With DFT (PBEsol), we obtain for a germanium substitutional on aluminum (GeAl) (site 1 of 2) in rhombohedral tetraaluminium tricarbide (No. 166) (on 1 of 16 sublattice sites) (remark: doubtful) a total spin magnetic moment of the cell of 0.121 μB and a maximum site-projected spin moment of 0.003 μB. With DFT (PBE), we obtain for a film, in (10-10) orientation, of NaHg2 (approximately 14 Å thick, with Ag on the outermost Hg sites) (remark: doubtful) an electronic density of states near the Fermi level (within about 0.2 eV) of 0.388 states/eV per atom. With DFT (PBEsol), we obtain for La substituting for Sr in BaSrO2 (C2/m) (under -3.6% of biaxial strain in the (11-20) plane ({110} on the underlying cubic axes), 25% La) a unit-cell parameter a of 6.278 Å, a b-axis lattice constant of 3.819 Å, a c of 6.308 Å, an average distance from the dopant site to its 6 nearest neighbors of 2.476 Å and a per-atom volume change ΔV/V_0 of -0.875 %. In experiments on ZrO2 (monoclinic, P21/c), the mean surface energy is 3.4 J/m² (surface enthalpy, anhydrous surface, averaged over facets, calorimetry on nanoparticles). With AM05, we obtain for the (100) surface of ZrO2 (Pca21) (8.0 Å film) (remark: doubtful: it includes the strain energy of another functional's geometry) a surface formation energy of 1.34 J/m^2. As measured, SnS2 (P-3m1) has an electron affinity of 4.24 eV. With rVV10, we obtain for a freestanding sheet of 2H-stannic sulfide (No. 164) (1 monolayer) a CBM depth below vacuum of 5.49 eV. Calculations on an indium substitutional on germanium (InGe) (site 2 of 2) in monoclinic GST225 (No. 8) (on 1 of 8 sublattice sites) with rev-vdW-DF2 (remark: doubtful: it includes the strain energy of another functional's geometry) yield a substitutional energy of -0.34 eV. With DFT-LDA, we obtain for Ag substituting for Ir (site 2 of 2) in PaIr3 (P4/mmm) (under +2.4% of biaxial strain in the (001) plane, 1 in 24) (remark: doubtful: it includes the strain energy of another functional's geometry) a substitutional energy of 1.07 eV. As measured, SnO2 (P42/mnm) has an electron affinity of 4.45 eV. With DFT (r2SCAN), we obtain for the (001) surface of rutile SnO2 (P42/mnm) (8.0 Å film) a CBM depth below vacuum of 5.73 eV. Calculations on a neutral cesium self-interstitial (Cs_i) in trigonal Cs4Au6S5 (No. 157) (30-atom supercell) with DFT (PBEsol) yield a theoretical largest spacing between adjacent energy levels near the Fermi level of 2.209 eV and a theoretical energy gap between occupied and unoccupied states of 0.000 eV. Calculations on the (100) surface of Sr2HfTiO6 (I4/m) (5.7 Å film) with PBE+U (remark: doubtful: it includes the strain energy of another functional's geometry) yield a surface formation energy of 1.08 J/m^2. Calculations on rhombohedral In2SiS (No. 160) with DFT (PBEsol) yield an electronic density of states near the Fermi level (within about 0.4 eV) of 0.189 states/eV per atom. With GW (G0W0 from PBEsol), we obtain for NaLi3H4 (Pm-3m) a theoretical energy gap of 5.31 eV. When HInO2 (Pmn21) is measured, the optical gap is 3.7 eV (at an unstated temperature, by diffuse reflectance, on a powder). Calculations on the (100) surface of orthorhombic HInO2 (No. 31) (t_film = 9.8 Å) with PBE0@PBE yield a theoretical minimum direct band gap of 4.344 eV. Calculations on a freestanding sheet of rhombohedral gallium monosulfide (No. 166) (2 ML) with SevenNet-l3i5+D3(BJ) (machine-learned potential) yield a cleaving energy of 0.30 J/m^2. Calculations on a freestanding sheet of tungsten(IV) sulfide with HSEsol yield an ionization energy of 6.18 eV. Calculations on C11b niobium disilicide with DFT (PBE) yield an electronic density of states near the Fermi level (within about 0.4 eV) of 0.335 states/eV per atom.